According to r²SCAN, RuTe8S7O32 (P1) has a magnetic moment of 0.08 μB/atom.
According to r²SCAN, ScZnKS₃ (#63) has a magnetic moment of 0.00 μB/atom.
According to r2SCAN+rVV10, HgMgSe₂ (#31) has an E_f of -0.83 eV per atom.
At the r²SCAN level, TaZrN₃ (#73) shows a calculated density of 8.48 g/cc and a cohesion energy of 7.14 eV per atom.
At the PBEsol level, Zr3Cu4Ge4 (Immm) shows a calculated density of 8.03 g/cc, an energy relative to competing phases of 19 meV per atom and a DOS at E_F of 0.46 per eV per atom.
According to TASK, Al₂Cu₂Se₃S (#5) has an excess of the minimum direct energy gap over E_g (DFT, TASK functional) of 0.00 eV.
At the HSE06 level, Er2(SeO3)3 (P-1) (remark: 4f levels left out) shows a calculated VBM–CBM gap of 5.28 eV.
At the the study of a defect (r2SCAN+rVV10, against HSE06's band edges) level, Cu on Sn's site in SnGe7Te8 (R3m) shows a defect formation enthalpy at mid-gap E_F under the growth conditions most favourable to the defect of -0.09 eV.
According to r2SCAN+rVV10, Ni₃Ba₂ (#164) (remark: the magnetic order is undecided) has a magnetic moment of 0.09 μB/atom.
At the r2SCAN+rVV10 level, the PtK₆Sb₂ (101̄0) surface (#166) (remark: may be polar) shows a specific surface energy of 0.35 J m⁻².
According to r²SCAN, the SrLi₂SiO₄ (101̄0) surface (#152) has a specific surface energy of 0.96 J m⁻².
At the HSE06 level, TiZr₃O₈ (#2) shows a calculated minimum vertical gap between the valence and conduction bands of 4.83 eV, a calculated E_g (with SOC) of 4.78 eV, a calculated density of 5.49 g/cc and an energy relative to competing phases of 29 meV per atom.
According to a Pourbaix diagram (r2SCAN, with tabulated energies of ions and oxides), Zr₂YN₃ (#139) (pH: 7) has a Gibbs free energy relative to the stable Pourbaix phases at 1.23 V and pH 7 of 3.94 eV per atom, a fraction of non-O, non-H atoms dissolved or released as gas at pH 7 and 1.23 V of 67 % and a V(O-containing solid products)/V(parent) at pH 7, E = 1.23 V of 0.9.
According to r2SCAN+rVV10, the V_Se⁰ defect in In₄CdP₄Se (#160) has a vacancy-induced change in total magnetic moment of 0.00 μ_B.
Measurements on ZnO (P63mc) find a band gap of 3.3 eV (298 K) and a band gap of 3.3 eV (adamantine, 300 K). At the QSGW with the vertex level, ZnO shows a quasiparticle band gap from QSGW including vertex corrections of 4.02 eV and an E_g^dir (QSGW + vertex) of 4.02 eV.
At the r²SCAN level, GaW₃₁ (#225) shows an incompressibility of 313 GPa.